Calculated properties

When silicon monoselenide (SiSe) in P2₁/c, No. 14 is calculated with HSE06, the calculated direct band gap is 1.03 eV.
When LiF (Fm-3m) is measured, the volume is 8.17 Å³/atom (diffraction). When lithium fluoride (LiF) in P6₃/mmc, No. 194 is calculated with r²SCAN, the mean atomic volume is 9.3 Å^3/atom.
When Rb2CoTe3O12 in Pmna is calculated with r²SCAN+U, the calculated bandgap is 1.60 eV.
We ran r²SCAN+rVV10 on Sr2Cd2Bi3 in C2/m and found that its G-modulus is 20 GPa and its modulus of elasticity is 50 GPa.
We ran HSE06 on Hg3CdTe4 in P-43m and found that its calculated direct band gap is 0.33 eV and its calculated Eg (with SOC) is 0.00 eV.
We ran HSE06 on LaNbO₆SrZn in P2₁, No. 4 and found that its mean atomic volume is 12.8 Å^3/atom.
When N₁₈ScSi₁₇Ti₃₆ in P6̄m2, No. 187 is calculated with r²SCAN, the mean atomic volume is 12.3 Å^3/atom.
When FeCo3Ga4 in P4/mmm is calculated with r²SCAN, the mean atomic volume is 11.9 Å^3/atom.
We ran RPBE on a (111)-oriented InPtSn surface in F4̄3m, No. 216 and found that its RPBE ΔE_ads(*C) is 4.60 eV, its RPBE Ead(CH₃) is 0.92 eV and its difference in adsorption energy (C minus CH₃) calculated with the RPBE functional is 3.68 eV.
In the lab, NaTaO3 (Pnma) shows a density of 7.127 g/cm³ (single crystal). When NaTaO3 in R-3 is calculated with r²SCAN, the D_calc is 6.54 g cm⁻³, the E_hull (compound itself excluded from the hull) is 29 meV/atom and the E_coh per atom is 6.36 eV atom⁻¹.
We ran r²SCAN on ordered NiGe₀.₁₂₅Si₀.₈₇₅ in P1̄, No. 2 and found that its average energy of a set of vacancies is 1.22 eV.
We ran PBEsol on CLu₂SiY in Cmcm, No. 63 (remark: the magnetic order is undecided) and found that its total magnetic moment per atom is 0.14 μB per atom.
We ran r²SCAN on BeTe₂Zn in Pna2₁, No. 33 and found that its heat of formation is -0.51 eV atom⁻¹.
We ran r²SCAN on CaHf₄O₉ in I4̄, No. 82 and found that its D_calc is 9.01 g cm⁻³, its E_hull (compound itself excluded from the hull) is 62 meV/atom and its E_coh per atom is 7.48 eV atom⁻¹.
We ran r²SCAN on a (001)-oriented Cu₂NiTi surface in Pmmn, No. 59 (spin-unpolarized) and found that its work function Φ is 4.56 eV.
We ran r²SCANh on As₄BaCs₂K₃Li₃MgNi₂S₄ in P1̄, No. 2 and found that its heat of formation is -1.14 eV atom⁻¹.